DFT results

ZrTiSe4 (P2/m), under biaxial strain of -1.5% in the (100) plane / r²SCAN+D3(BJ) / atomic volume: 23.1 Å³/atom [measured: unstrained ZrTiSe4 (P2/m): volume 23.13 Å³/atom (diffraction)]